Relaxed structures from a DFT study of Ce on Ta's site in Ta3N5 (Cmcm)

They can include metastable forms and reference structures, such as a clean host or a free molecule. Learned potentials proposed many of the starting structures, and made any amorphous part.

A periodic cell (CeN100Ta59, charge +1), relaxed in r2SCAN with forces of up to 0.29 eV/Å left:
160
Lattice="5.8084 -5.1308 10.2984 5.8084 -5.1308 -10.2984 13.553 5.1308 0" pbc="T T T"
Ta 15.507 -1.36 -9.662
N 13.565 -1.962 -9.546
N 19.355 -0.086 -8.409
Ta 9.71 -3.057 -7.725
Ta 13.568 -3.092 -7.725
N 11.627 -2.387 -7.724
N 15.471 -2.389 -7.725
N 19.356 -0.1 -7.061
N 9.652 -4.621 -6.386
N 13.556 -4.636 -6.386
N 15.525 0.512 -6.374
N 9.709 -1.959 -5.866
N 13.564 -1.962 -5.904
N 17.407 -2.025 -5.912
N 21.321 -2.018 -5.918
Ta 9.67 -6.486 -5.804
Ta 11.644 -1.352 -5.757
Ta 15.506 -1.36 -5.787
N 5.806 -2.054 -5.707
Ta 19.362 -1.457 -5.716
Ta 7.791 -1.358 -5.738
Ta 17.413 -3.767 -4.544
Ta 9.709 -3.747 -4.542
Ta 13.568 -3.745 -4.546
Ta 15.475 1.368 -4.524
N 11.637 -3.155 -4.381
N 15.492 -3.153 -4.384
N 19.363 -3.175 -4.388
N 3.839 -3.167 -4.333
N 7.78 -3.167 -4.343
N 13.547 2.002 -4.35
Ta 5.812 -3.582 -4.234
N 9.687 -5.601 -3.953
N 19.355 -0.412 -4.05
N 13.593 -5.598 -3.948
N 7.812 -0.459 -3.893
N 11.645 -0.472 -3.918
N 15.468 -0.477 -3.93
N 11.624 -7.758 -2.612
Ta 9.595 -7.094 -2.612
Ta 13.651 -7.099 -2.608
N 9.715 -2.672 -2.563
N 13.568 -2.698 -2.573
N 17.427 -2.679 -2.589
N 21.267 -2.649 -2.601
Ta 11.655 -2.005 -2.567
Ta 15.495 -2.004 -2.579
Ta 19.337 -1.97 -2.569
N 11.618 2.452 -2.563
Ta 13.528 3.16 -2.585
N 5.816 -2.624 -2.535
Ta 3.785 -1.963 -2.537
Ta 7.844 -1.968 -2.54
N 15.459 2.482 -2.549
N 9.616 -5.585 -1.257
N 13.622 -5.591 -1.257
N 19.345 -0.443 -1.251
N 17.454 -5.603 -1.232
N 21.278 -5.608 -1.221
N 3.876 -0.47 -1.197
N 7.788 -0.467 -1.201
N 11.633 -0.493 -1.224
N 15.499 -0.486 -1.229
Ta 11.62 -8.715 -0.912
N 9.647 -8.297 -0.815
N 13.588 -8.297 -0.805
N 3.88 -3.155 -0.77
N 11.626 -3.173 -0.765
N 15.502 -3.161 -0.767
N 7.749 -3.148 -0.76
N 19.355 -3.128 -0.801
N 9.683 1.978 -0.767
N 13.554 1.951 -0.766
Ta 9.689 -3.752 -0.614
Ta 13.564 -3.754 -0.626
Ta 17.428 -3.756 -0.628
Ta 21.282 -3.763 -0.626
Ta 5.813 -3.731 -0.57
Ta 7.758 1.386 -0.605
Ta 11.602 1.362 -0.607
Ta 15.506 1.36 -0.599
N 11.614 -7.184 0.559
Ta 9.636 -6.492 0.587
Ta 13.599 -6.49 0.59
Ta 17.453 -6.483 0.607
Ta 7.758 -1.355 0.639
Ta 11.621 -1.383 0.614
Ta 15.496 -1.384 0.608
Ta 19.347 -1.356 0.596
Ta 13.553 3.664 0.559
N 15.518 -7.09 0.715
N 21.27 -1.961 0.711
Ta 3.862 -1.356 0.655
N 5.816 -1.957 0.76
N 9.686 -1.979 0.766
N 13.562 -1.976 0.763
N 17.434 -1.977 0.754
N 11.598 3.105 0.76
N 15.514 3.112 0.766
N 9.71 -4.654 1.218
N 13.531 -4.653 1.215
N 5.805 -4.639 1.227
N 17.448 -4.636 1.22
N 21.332 -4.619 1.223
N 3.847 0.51 1.236
N 7.746 0.496 1.235
N 11.559 0.452 1.218
N 15.548 0.452 1.218
Ce 11.617 -8.228 2.576
N 9.558 -7.338 2.574
N 13.673 -7.344 2.574
Ta 5.808 -3.094 2.574
Ta 9.693 -3.119 2.574
Ta 13.554 -3.122 2.574
Ta 17.425 -3.11 2.574
Ta 21.272 -3.065 2.574
N 3.901 -2.395 2.574
N 7.753 -2.426 2.574
N 11.624 -2.449 2.574
N 15.5 -2.449 2.574
N 19.361 -2.383 2.575
Ta 11.622 1.971 2.574
Ta 15.477 1.975 2.574
N 13.553 2.389 2.571
N 9.708 -4.653 3.93
N 13.531 -4.653 3.933
N 5.806 -4.639 3.921
N 17.448 -4.636 3.928
N 11.56 0.452 3.929
N 15.549 0.453 3.929
N 5.815 -1.957 4.387
N 9.685 -1.978 4.382
N 13.561 -1.976 4.384
N 17.433 -1.976 4.395
N 21.27 -1.961 4.438
Ta 7.756 -1.355 4.511
Ta 11.62 -1.382 4.535
Ta 15.495 -1.383 4.54
Ta 9.635 -6.49 4.562
Ta 19.346 -1.356 4.551
Ta 5.813 -3.73 5.718
Ta 15.505 1.362 5.746
Ta 9.689 -3.751 5.762
Ta 13.564 -3.753 5.774
Ta 17.428 -3.756 5.776
N 3.88 -3.154 5.918
N 11.626 -3.172 5.913
N 15.502 -3.161 5.915
N 7.749 -3.147 5.908
N 9.616 -5.584 6.405
N 11.633 -0.491 6.371
N 15.496 -0.484 6.376
N 19.345 -0.443 6.398
N 9.714 -2.672 7.711
N 13.568 -2.697 7.721
Ta 11.655 -2.004 7.716
Ta 15.495 -2.003 7.727
N 19.353 -0.414 9.198
N 11.636 -3.156 9.529
Ta 9.709 -3.747 9.69

A periodic cell (CeN100Ta59, charge +2, atomic moments summing to 0.7 μB), relaxed in r2SCAN with forces of up to 0.19 eV/Å left:
160
Lattice="5.8084 -5.1308 10.2984 5.8084 -5.1308 -10.2984 13.553 5.1308 0" pbc="T T T"
Ta 15.489 -1.364 -9.696
N 13.559 -1.967 -9.545
N 5.806 -4.767 -9.226
Ce 5.844 -3.321 -7.655
Ta 9.708 -3.079 -7.717
Ta 13.542 -3.113 -7.729
N 11.627 -2.399 -7.727
N 15.474 -2.448 -7.747
N 13.546 -4.653 -6.387
N 9.673 -4.639 -6.381
N 15.547 0.484 -6.374
N 17.398 -2.004 -5.956
N 21.352 -1.999 -5.967
Ta 19.371 -1.621 -5.986
N 5.823 -4.857 -5.881
N 9.714 -1.985 -5.859
N 13.567 -1.975 -5.913
Ta 9.703 -6.487 -5.786
Ta 7.787 -1.354 -5.753
Ta 11.634 -1.372 -5.754
Ta 15.49 -1.37 -5.774
N 5.823 -1.991 -5.726
Ta 17.404 -3.769 -4.563
Ta 9.703 -3.763 -4.519
Ta 13.558 -3.776 -4.545
N 19.376 -3.031 -4.453
Ta 15.495 1.36 -4.513
Ta 5.824 -3.623 -4.376
N 11.641 -3.173 -4.384
N 15.503 -3.18 -4.403
N 13.549 1.952 -4.41
N 3.857 -3.152 -4.326
N 7.787 -3.151 -4.325
N 9.699 -5.637 -3.948
N 13.562 -5.623 -3.945
N 7.821 -0.454 -3.901
N 11.642 -0.486 -3.922
N 15.495 -0.506 -3.932
N 19.37 -0.218 -3.072
N 11.621 -7.836 -2.611
Ta 9.698 -7.164 -2.583
Ta 13.57 -7.144 -2.583
N 17.44 -2.776 -2.583
N 21.306 -2.769 -2.589
N 9.726 -2.705 -2.568
N 13.581 -2.715 -2.582
Ta 3.843 -1.975 -2.56
Ta 7.814 -1.972 -2.558
Ta 11.647 -2.027 -2.577
Ta 15.496 -2.049 -2.585
N 11.604 2.415 -2.586
N 15.474 2.412 -2.574
Ta 13.543 3.084 -2.591
N 5.824 -2.537 -2.517
Ta 19.373 -2.168 -2.545
N 19.375 -0.262 -1.718
N 9.673 -5.628 -1.245
N 13.572 -5.62 -1.244
N 17.464 -5.601 -1.234
N 21.263 -5.6 -1.228
N 3.861 -0.468 -1.201
N 7.807 -0.465 -1.202
N 11.629 -0.5 -1.236
N 15.514 -0.51 -1.245
N 9.694 -8.312 -0.787
N 13.561 -8.303 -0.793
N 3.865 -3.163 -0.777
N 7.785 -3.152 -0.767
N 11.638 -3.173 -0.764
N 15.501 -3.176 -0.763
N 13.55 1.925 -0.791
N 9.68 1.981 -0.774
Ta 11.637 -8.925 -0.679
N 19.369 -3.054 -0.682
Ta 15.507 1.343 -0.655
Ta 9.705 -3.784 -0.633
Ta 13.559 -3.79 -0.626
Ta 17.412 -3.766 -0.604
Ta 21.341 -3.756 -0.601
Ta 5.827 -3.574 -0.564
Ta 11.596 1.347 -0.649
Ta 7.749 1.386 -0.617
Ta 13.55 3.672 0.519
Ta 9.723 -6.508 0.627
Ta 13.552 -6.514 0.63
Ta 17.433 -6.505 0.605
Ta 7.795 -1.352 0.626
Ta 11.631 -1.392 0.603
Ta 15.484 -1.391 0.599
Ta 3.854 -1.337 0.62
N 11.635 -7.128 0.686
N 15.508 -7.117 0.722
N 5.823 -1.967 0.726
N 21.323 -1.972 0.741
N 11.609 3.132 0.741
N 15.501 3.138 0.747
N 9.7 -1.976 0.762
N 13.561 -1.977 0.761
N 17.415 -1.97 0.768
Ta 19.374 -1.502 0.818
N 5.829 -4.695 1.072
N 9.728 -4.654 1.213
N 13.547 -4.655 1.216
N 17.411 -4.656 1.226
N 21.363 -4.648 1.233
N 3.848 0.496 1.241
N 7.742 0.49 1.231
N 11.582 0.461 1.2
N 15.508 0.46 1.196
N 3.915 -2.479 2.532
Ta 11.544 1.97 2.523
Ta 15.577 1.963 2.523
N 13.56 2.636 2.521
N 9.619 -7.442 2.603
N 13.664 -7.408 2.599
Ta 5.84 -3.166 2.582
Ta 9.695 -3.133 2.567
Ta 13.538 -3.134 2.569
Ta 17.359 -3.142 2.588
Ta 21.355 -3.11 2.598
N 7.752 -2.459 2.551
N 15.48 -2.461 2.573
N 11.623 -2.441 2.57
N 19.368 -2.425 2.555
N 5.833 -4.676 3.88
N 9.701 -4.653 3.928
N 17.405 -4.656 3.922
N 13.548 -4.647 3.931
N 11.602 0.465 3.905
N 15.522 0.463 3.906
N 5.82 -1.996 4.344
N 9.685 -1.971 4.372
N 13.559 -1.967 4.374
N 17.43 -1.981 4.371
N 21.285 -1.987 4.419
Ta 9.668 -6.489 4.549
Ta 7.761 -1.372 4.516
Ta 11.626 -1.381 4.519
Ta 15.486 -1.38 4.532
Ta 19.358 -1.385 4.573
Ta 5.83 -3.758 5.741
Ta 15.542 1.368 5.736
Ta 9.687 -3.752 5.77
Ta 13.562 -3.753 5.773
Ta 17.422 -3.77 5.771
N 3.888 -3.178 5.887
N 7.75 -3.158 5.891
N 11.624 -3.155 5.905
N 15.493 -3.145 5.905
N 19.355 -0.482 6.347
N 9.623 -5.587 6.394
N 11.657 -0.473 6.363
N 15.477 -0.469 6.365
N 9.691 -2.685 7.714
N 13.56 -2.69 7.718
Ta 11.631 -2.007 7.713
Ta 15.484 -2.007 7.717
N 19.369 -0.521 8.982
N 11.628 -3.155 9.52
Ta 9.687 -3.735 9.68

A periodic cell (CeN50Ta29, charge +3), relaxed in r2SCAN with forces of up to 0.28 eV/Å left:
80
Lattice="0 -10.2616 0 0 0 10.2984 -9.6807 -5.1308 0" pbc="T T T"
Ta -7.704 -11.596 0.633
Ta -3.889 -11.578 0.6
N -0.007 -7.094 0.649
Ta -1.977 -6.465 0.64
Ta -5.795 -6.45 0.596
N -5.805 -12.201 0.721
N -3.885 -7.078 0.718
N -0.005 -9.937 0.772
N -7.71 -7.094 0.778
Ta -9.68 -6.707 0.768
N -1.977 -1.958 0.779
N -7.707 -9.759 1.23
N -3.863 -9.738 1.217
N -5.835 -4.608 1.21
N -1.983 -4.628 1.23
Ta -5.835 -13.352 2.565
N -7.69 -12.577 2.567
Ce -0.02 -8.492 2.563
Ta -7.617 -8.25 2.566
Ta -3.875 -8.218 2.568
N -5.775 -7.531 2.567
N -2.009 -7.43 2.568
Ta -2.086 -3.115 2.565
N -3.919 -2.407 2.566
N -0.004 -2.433 2.568
N -7.699 -9.76 3.905
N -3.855 -9.739 3.92
N -5.829 -4.608 3.923
N -1.97 -4.626 3.907
N -5.805 -12.203 4.409
N -0.004 -9.934 4.368
N -7.712 -7.096 4.354
N -3.887 -7.076 4.413
N -1.978 -1.959 4.354
Ta -0.002 -1.575 4.372
Ta -7.707 -11.596 4.505
Ta -3.891 -11.581 4.537
N -0.009 -7.095 4.486
Ta -1.979 -6.462 4.498
Ta -5.798 -6.448 4.542
Ta -7.694 -8.866 5.743
Ta -1.992 -3.733 5.743
Ta -3.883 -8.856 5.765
Ta -0.008 -8.596 5.818
N -9.679 -8.178 5.843
Ta -5.808 -3.728 5.773
N -5.811 -8.261 5.909
N -3.872 -3.132 5.906
N -7.713 -13.384 5.952
N -1.973 -8.255 5.962
N -7.72 -10.691 6.355
N -3.862 -10.715 6.367
N -5.834 -5.584 6.372
N -1.981 -5.557 6.356
N -0.001 -0.207 7.094
N -5.77 -12.899 7.716
N -9.678 -12.75 7.72
Ta -7.673 -12.185 7.719
Ta -3.866 -12.244 7.717
N -7.749 -7.875 7.716
N -3.909 -7.769 7.718
Ta -9.674 -7.343 7.718
Ta -5.799 -7.118 7.717
Ta -1.992 -7.052 7.72
N -1.931 -2.722 7.717
N -9.663 -5.341 8.34
N -7.712 -10.691 9.077
N -3.857 -10.716 9.064
N -5.825 -5.585 9.061
N -1.97 -5.557 9.08
N -7.713 -13.386 9.481
N -5.813 -8.261 9.526
N -1.973 -8.259 9.471
N -3.873 -3.133 9.53
Ta -0.009 -8.597 9.622
N 0.001 -3.046 9.592
Ta -7.696 -8.866 9.686
Ta -3.886 -8.857 9.666
Ta -5.809 -3.728 9.655
Ta -1.995 -3.732 9.692

A periodic cell (CeN100Ta59, charge +3), relaxed in r2SCAN with forces of up to 0.25 eV/Å left:
160
Lattice="5.8084 -5.1308 10.2984 5.8084 -5.1308 -10.2984 13.553 5.1308 0" pbc="T T T"
Ta 15.487 -1.366 -9.695
N 13.559 -1.968 -9.544
N 5.803 -4.767 -9.226
Ce 5.848 -3.323 -7.671
Ta 9.71 -3.073 -7.713
Ta 13.545 -3.107 -7.723
N 11.629 -2.392 -7.726
N 15.477 -2.44 -7.744
N 9.687 -4.634 -6.379
N 13.545 -4.65 -6.387
N 15.545 0.487 -6.366
N 17.403 -1.998 -5.955
N 21.353 -1.992 -5.969
Ta 19.373 -1.611 -5.991
N 5.826 -4.843 -5.855
N 9.72 -1.982 -5.855
N 13.571 -1.973 -5.909
Ta 9.704 -6.483 -5.786
Ta 15.494 -1.368 -5.77
Ta 7.808 -1.338 -5.764
N 5.824 -1.959 -5.736
Ta 11.641 -1.368 -5.749
Ta 17.404 -3.773 -4.576
Ta 9.718 -3.763 -4.516
Ta 13.562 -3.775 -4.545
N 19.378 -3.037 -4.459
Ta 15.484 1.36 -4.504
Ta 5.827 -3.511 -4.429
N 11.648 -3.169 -4.382
N 15.506 -3.177 -4.401
N 13.544 1.959 -4.407
N 3.849 -3.161 -4.315
N 7.799 -3.159 -4.315
N 9.701 -5.636 -3.947
N 13.567 -5.621 -3.946
N 7.829 -0.454 -3.905
N 11.643 -0.482 -3.918
N 15.494 -0.505 -3.927
N 19.367 -0.204 -3.063
N 11.623 -7.833 -2.612
Ta 9.705 -7.164 -2.585
Ta 13.572 -7.14 -2.584
N 17.446 -2.761 -2.582
N 9.734 -2.701 -2.565
N 13.584 -2.714 -2.579
N 21.304 -2.749 -2.589
Ta 15.491 -2.052 -2.583
Ta 3.831 -1.97 -2.559
Ta 7.827 -1.966 -2.557
Ta 11.652 -2.023 -2.573
N 11.601 2.421 -2.583
N 15.466 2.418 -2.57
Ta 13.538 3.097 -2.582
N 5.826 -2.528 -2.518
Ta 19.373 -2.22 -2.545
N 19.378 -0.228 -1.809
N 9.677 -5.628 -1.244
N 13.575 -5.619 -1.243
N 17.471 -5.596 -1.233
N 21.256 -5.591 -1.226
N 3.85 -0.47 -1.193
N 7.819 -0.465 -1.196
N 11.631 -0.497 -1.233
N 15.514 -0.511 -1.243
N 9.693 -8.31 -0.789
N 13.562 -8.3 -0.795
N 3.862 -3.183 -0.788
N 7.791 -3.167 -0.774
N 11.644 -3.169 -0.762
N 15.505 -3.175 -0.761
N 13.544 1.927 -0.788
N 9.678 1.991 -0.772
Ta 11.638 -8.921 -0.683
N 19.371 -3.041 -0.669
Ta 15.498 1.34 -0.657
Ta 9.717 -3.785 -0.634
Ta 13.563 -3.789 -0.624
Ta 17.41 -3.768 -0.588
Ta 21.346 -3.754 -0.585
Ta 7.751 1.393 -0.62
Ta 11.594 1.35 -0.649
Ta 5.828 -3.479 -0.523
Ta 13.545 3.67 0.518
Ta 9.724 -6.504 0.628
Ta 13.555 -6.511 0.628
Ta 17.434 -6.507 0.606
Ta 11.638 -1.386 0.604
Ta 15.487 -1.387 0.604
Ta 3.834 -1.318 0.631
Ta 7.816 -1.333 0.636
N 11.636 -7.14 0.679
N 15.508 -7.119 0.722
N 21.322 -1.961 0.75
N 5.823 -1.931 0.731
N 11.606 3.135 0.742
N 15.499 3.14 0.743
N 9.705 -1.973 0.758
N 13.564 -1.975 0.761
N 17.419 -1.963 0.776
Ta 19.375 -1.503 0.859
N 5.829 -4.687 1.047
N 9.741 -4.653 1.214
N 13.546 -4.655 1.217
N 17.404 -4.655 1.23
N 21.37 -4.645 1.237
N 3.832 0.504 1.246
N 7.757 0.498 1.235
N 11.584 0.466 1.202
N 15.5 0.462 1.197
N 3.917 -2.479 2.529
N 7.752 -2.457 2.547
Ta 11.545 1.975 2.522
Ta 15.578 1.964 2.523
N 13.562 2.649 2.515
N 9.624 -7.443 2.606
N 13.664 -7.404 2.601
Ta 5.841 -3.172 2.6
Ta 9.694 -3.129 2.564
Ta 13.537 -3.129 2.564
Ta 17.352 -3.144 2.599
Ta 21.362 -3.115 2.608
N 15.479 -2.455 2.575
N 11.623 -2.436 2.571
N 19.369 -2.438 2.578
N 5.834 -4.677 3.878
N 17.403 -4.653 3.928
N 9.685 -4.649 3.924
N 13.566 -4.642 3.928
N 11.597 0.466 3.904
N 15.528 0.466 3.905
N 5.822 -1.995 4.346
N 9.685 -1.975 4.373
N 13.557 -1.968 4.375
N 17.426 -1.977 4.375
N 21.283 -1.984 4.425
Ta 9.649 -6.472 4.54
Ta 7.762 -1.369 4.516
Ta 11.625 -1.384 4.518
Ta 15.483 -1.381 4.535
Ta 19.352 -1.387 4.585
Ta 5.832 -3.755 5.745
Ta 15.547 1.367 5.724
Ta 17.416 -3.767 5.778
Ta 9.686 -3.746 5.774
Ta 13.562 -3.748 5.778
N 3.89 -3.174 5.888
N 7.75 -3.155 5.893
N 11.623 -3.152 5.905
N 15.491 -3.136 5.908
N 9.616 -5.587 6.39
N 11.659 -0.47 6.363
N 15.474 -0.462 6.367
N 19.352 -0.477 6.35
N 9.693 -2.687 7.714
N 13.559 -2.691 7.719
Ta 11.633 -2.002 7.714
Ta 15.484 -1.998 7.719
N 19.369 -0.516 8.984
N 11.628 -3.152 9.522
Ta 9.685 -3.729 9.675

A periodic cell (CeN50Ta29, charge +3), relaxed in r2SCAN with forces of up to 0.91 eV/Å left:
80
Lattice="0 -10.2616 0 0 0 10.2984 -9.6807 -5.1308 0" pbc="T T T"
Ta -9.677 -6.784 0.496
Ta -7.67 -11.631 0.593
Ta -3.853 -11.602 0.638
N -0.003 -7.183 0.553
Ta -5.818 -6.473 0.629
Ta -2.004 -6.497 0.596
N -5.776 -12.223 0.714
N -3.902 -7.101 0.712
N -7.736 -7.095 0.788
N -1.942 -1.973 0.779
N -7.711 -9.789 1.19
N -3.854 -9.749 1.232
N -1.98 -4.657 1.19
N -5.824 -4.617 1.23
N -9.674 -5.222 1.937
N -7.631 -12.48 2.574
Ta -7.754 -8.298 2.57
Ta -3.919 -8.198 2.574
Ce -0.004 -8.137 2.581
N -5.798 -7.519 2.574
N -2.051 -7.336 2.575
Ta -1.942 -3.168 2.569
Ta -5.772 -3.066 2.574
N -0.004 -2.737 2.55
N -3.882 -2.387 2.574
N -9.67 -5.258 3.169
N -3.845 -9.746 3.916
N -5.825 -4.615 3.921
N -7.708 -9.785 3.956
N -1.969 -4.653 3.957
N -5.776 -12.218 4.431
N -7.747 -7.089 4.351
N -3.905 -7.097 4.434
N -1.935 -1.962 4.357
Ta -3.852 -11.598 4.513
Ta -5.825 -6.471 4.517
Ta -7.672 -11.627 4.56
N -0.004 -7.177 4.602
Ta -2.009 -6.494 4.553
Ta 0 -1.609 4.664
Ta -7.71 -8.907 5.784
Ta -3.913 -8.881 5.758
Ta -5.77 -3.752 5.759
Ta -1.978 -3.772 5.787
N -9.678 -8.297 5.93
N -5.834 -8.268 5.922
N -3.847 -3.136 5.919
N -7.707 -13.434 5.954
Ta -0.002 -8.693 6.025
N -1.969 -8.304 5.957
N 0.001 -0.407 6.237
N -7.675 -10.723 6.401
N -3.877 -10.723 6.363
N -5.801 -5.592 6.364
N -2.025 -5.591 6.4
N -5.734 -12.911 7.722
N -9.68 -12.842 7.727
Ta -7.563 -12.229 7.726
Ta -3.808 -12.212 7.724
N -7.792 -7.757 7.724
N -3.938 -7.791 7.722
Ta -5.85 -7.087 7.721
Ta -2.101 -7.095 7.723
Ta -9.667 -7.01 7.731
N -1.882 -2.629 7.725
N -7.651 -10.727 9.046
N -2.023 -5.597 9.046
N -3.868 -10.726 9.083
N -5.8 -5.596 9.079
N -9.68 -5.548 9.228
Ta -0.004 -8.704 9.427
N -7.709 -13.436 9.492
N -9.678 -8.317 9.509
N -5.83 -8.27 9.522
N -1.969 -8.307 9.489
N -3.853 -3.144 9.523
Ta -7.702 -8.911 9.657
Ta -3.912 -8.883 9.687
Ta -5.774 -3.758 9.687
Ta -1.988 -3.775 9.653

A periodic cell (CeN50Ta29, charge +2, atomic moments summing to 0.7 μB), relaxed in r2SCAN with forces of up to 0.86 eV/Å left:
80
Lattice="0 -10.2616 0 0 0 10.2984 -9.6807 -5.1308 0" pbc="T T T"
N -9.68 -12.268 0.633
Ta -7.72 -11.639 0.61
Ta -3.883 -11.611 0.587
Ta -5.784 -6.478 0.583
Ta -1.947 -6.502 0.615
N -5.797 -12.232 0.712
N -3.872 -7.104 0.708
Ta -9.67 -6.728 0.742
N -9.673 -15.097 0.82
N -7.704 -7.117 0.768
N -1.964 -1.983 0.766
N -7.704 -9.791 1.21
N -3.849 -9.767 1.202
N -1.966 -4.657 1.211
N -5.833 -4.636 1.2
Ta -7.608 -8.294 2.548
N -9.678 -7.609 2.545
Ta -2.074 -3.16 2.549
N -7.678 -12.588 2.555
Ce 0 -8.5 2.564
Ta -3.862 -8.235 2.556
N -5.767 -7.56 2.551
N -2 -7.448 2.557
Ta -5.824 -3.107 2.554
N -3.907 -2.436 2.552
N -7.703 -9.79 3.9
N -3.84 -9.766 3.906
N -1.949 -4.656 3.902
N -5.829 -4.636 3.909
N -9.672 -15.108 4.323
N -7.704 -7.122 4.331
N -1.967 -1.986 4.335
N -5.797 -12.231 4.395
N -3.875 -7.103 4.398
Ta -9.674 -6.736 4.354
N -9.679 -12.275 4.485
Ta -7.721 -11.636 4.505
Ta -3.883 -11.61 4.525
Ta -5.787 -6.478 4.526
Ta -1.946 -6.501 4.499
Ta -7.692 -8.893 5.738
Ta -1.98 -3.758 5.739
Ta -3.865 -8.882 5.753
Ta 0 -8.741 5.849
N -9.671 -8.192 5.83
Ta -5.809 -3.753 5.759
N -7.717 -13.403 5.934
N -5.8 -8.288 5.895
N -1.952 -8.275 5.94
N -3.867 -3.159 5.893
N -7.732 -10.715 6.351
N -3.857 -10.741 6.355
N -5.821 -5.611 6.357
N -1.954 -5.582 6.35
N -9.677 -5.382 7.056
N -5.771 -12.937 7.704
N -9.673 -12.797 7.708
Ta -3.857 -12.274 7.705
Ta -7.685 -12.221 7.709
N -7.74 -7.908 7.703
N -3.896 -7.8 7.704
Ta -9.667 -7.316 7.705
Ta -5.796 -7.147 7.703
Ta -1.973 -7.088 7.704
N -1.927 -2.761 7.704
N -9.66 -5.397 8.425
N -5.812 -5.611 9.047
N -7.723 -10.716 9.057
N -3.855 -10.741 9.051
N -1.949 -5.587 9.059
N -7.717 -13.402 9.477
N -5.803 -8.288 9.514
N -1.954 -8.278 9.47
N -3.869 -3.161 9.517
Ta -0.004 -8.734 9.589
N -9.674 -8.204 9.576
Ta -5.81 -3.754 9.646
Ta -7.695 -8.894 9.664
Ta -3.871 -8.882 9.654
Ta -1.983 -3.763 9.666
